Computed values

formula & space group & system & method & remark & result & measured \\
\hline
monoclinic CsSc$_{3}$Au$_{2}$Te$_{6}$ & C2/m & -1.5% [010] uniaxial strain & SevenNet-0 (machine-learned potential) & - & V/N 31 Å³ per atom & - \\
cubic bismuth monotelluride (BiTe) & F$\bar{4}$3m & - & PBE+D3(BJ) & - & ρ$_{calc}$ 6.176 g/cm³; mean nearest-neighbour distance 3.086 Å; a-axis lattice constant 7.127 Å; shortest distance between bismuth and a neighbouring atom 3.086 Å & BiTe (tsumoite, P-3m1): density = 8.23 g/cm³ \\
monoclinic Co$_{4}$B$_{3}$ & C2/c & at a pressure of 10 GPa & PBEsol & - & V/N 8 Å³ per atom & - \\
rhombohedral Ti$_{4}$AlCN$_{4}$ & R3m & - & SCAN & - & V/N 9 Å³ per atom & - \\
tetragonal La$_{2}$Cu$_{2}$Ag & P4/mbm & constrained to the La$_{2}$Cu$_{2}$In lattice & PBE & doubtful & near-Fermi-level density of states (DOS, window half-width ≈ 0.2 eV) 0.683 states/eV per atom & - \\
TiTa3Mo4 & Cmm2 & +0.5% biaxial strain in the (010) plane & PBEsol & - & near-Fermi-level density of states (DOS, window half-width ≈ 0.2 eV) 0.909 states/eV per atom; energy difference ΔE with respect to the unstrained lattice 0.624 meV per atom; mean in-plane stress σ$_{∥}$ (positive = tensile) 1.533 GPa & - \\
PtNi7 & C2/m & - & LDA & doubtful: it includes the strain energy of another functional's geometry & formation energy 0.0 eV/atom & - \\
cubic titanium(IV) oxide (TiO$_{2}$) & Fd$\bar{3}$m & -0.8% [001] uniaxial strain & GFN1-xTB (tight binding) & - & V/N 21 Å³ per atom & unstrained TiO2 (P42/mnm): volume = 10.41 Å³/atom (diffraction) \\
hexagonal Ge$_{3}$Si$_{3}$N$_{8}$ & P$\bar{6}$ & under biaxial strain of -0.75% in the (0001) plane & HSE06@PBE & - & calculated bandgap energy 4.7 eV & - \\
hexagonal Ta$_{2}$MoN$_{3}$ & P$\bar{6}$m2 & - & SevenNet-l3i5 (machine-learned potential) & - & V/N 11 Å³ per atom & - \\
Ge3C & P3m1 & - & PBEsol & - & bulk elastic modulus 87 GPa & - \\
RbPdNiF5 & Imma & - & PBE+U & - & maximum site-projected spin moment 1.830 μ_B & - \\